First-principles data

Within DFT (PBEsol), ferruccite (BF₄Na) (Cmcm) is found to have an a-axis length of 6.863 Å, a lattice constant b of 6.193 Å, a c-axis length of 6.868 Å, a mass density of 2.498 g cm⁻³ and an average distance from each atom to its closest neighbor of 1.558 Å. Experiment gives it a = 6.842, b = 6.272, c = 6.795 Å (293 K, synchrotron powder XRD, on the paper's own axes) and a density of 2.47 g/cm³ (293.15 K).